{"compound": "CaSiN2", "space_group": "Pca2_1", "method": "HSE", "calculated min. direct gap [eV]": 4.29, "ρ_calc [g/cc]": 3.27, "energy relative to the most stable decomposition products [meV per atom]": -63, "observed": "CaSiN2 (orthorhombic, Pbca): optical gap 4.16 eV (approximate value, diffuse reflection spectrum)"}
{"compound": "SnIn2ZnSb4", "space_group": "I-42m", "method": "r2SCANh", "volume per atom [Å^3/atom]": 33.1}
{"compound": "HgZn3S4", "space_group": "P-43m", "system": "(110) surface", "method": "r2SCAN+rVV10", "remark": "on (110), with the saddle 0.31 eV below the gas", "H2O dissociation barrier starting from the gas-phase molecule at the DFT level used [eV]": 0.00}
{"compound": "In2Pb2SrO8", "space_group": "P2_1/m", "method": "r²SCAN", "weighted surface energy of the Wulff shape [J m⁻²]": 0.87, "fraction of the Wulff shape covered by the predominant {hkl} family [%]": 27, "particle flatness (Wulff model)": 1.44, "crystal elongation from the Wulff construction": 1.12, "sphericity (Wulff construction)": 0.90, "formation energy of a 5-nanometer particle [eV per atom]": -1.504}
{"compound": "SiC", "space_group": "Pbca", "method": "r²SCAN", "energy of the next band above the CBM at the same k-point, relative to the CBM [eV]": 0.07, "minimum energy spacing between the highest and second-highest valence bands near the band edge [eV]": 0.01, "hole effective mass in the lightest direction [m_0]": 0.38, "highest hole effective mass in any crystal direction [m_0]": 2.05, "depth of the highest opposite-spin valence state below the valence band maximum [eV]": 0.00, "separation ΔE between the top valence band and the next lower band at the hole band edge [eV]": 0.09, "observed": "SiC (α, P63mc): hole mass 1 m_e (weighted average)"}
{"compound": "IrPtNi2O8", "space_group": "Cmm2", "system": "(010)-oriented surface", "method": "r²SCAN", "vacuum work function [eV]": 6.86}
{"compound": "A15 GaMo3", "method": "r²SCAN", "formation energy [eV per atom]": -0.19, "observed": "formation enthalpy -0.172 eV/atom (powder, high-temperature direct synthesis calorimetry)"}
{"compound": "VAgTeO5", "space_group": "P2_1/c", "method": "r2SCAN+rVV10", "calculated electronic band gap [eV]": 2.57}
{"compound": "Sn2Hf8Sc2N9", "space_group": "P4/mmm", "system": "(001)-oriented surface", "method": "r²SCAN", "surface energy σ [J m⁻²]": 0.96}
{"compound": "Lu2BaS4", "space_group": "Pnma", "method": "the study of doping limits (r2SCAN, against HSE06's band edges)", "p-type doping limit relative to the valence band maximum [eV]": -0.30, "n-type Fermi-level limit below E_C [eV]": -1.09, "larger of the doping-limit offsets E_C − E_lim(n) and E_lim(p) − E_V [eV]": -0.30}
{"compound": "Bi2MnY", "space_group": "P4/nmm", "system": "pH: 7", "method": "a Pourbaix diagram (r2SCAN, with tabulated energies of ions and oxides)", "thermodynamic driving force for aqueous decomposition at pH 7 and a potential of 1.23 V [eV per atom]": 4.54, "atomic fraction lost to dissolution or gas evolution at pH 7 and 1.23 V (excluding O and H) [%]": 25, "Pilling–Bedworth ratio for the O-containing solids formed at pH 7 and 1.23 V": 1.0}
{"compound": "BiMgK", "space_group": "P4/nmm", "method": "r2SCAN+rVV10", "ρ_calc [g/cc]": 4.57, "energy relative to the most stable decomposition products [meV per atom]": -153, "cohesive energy per atom [eV per atom]": 2.38}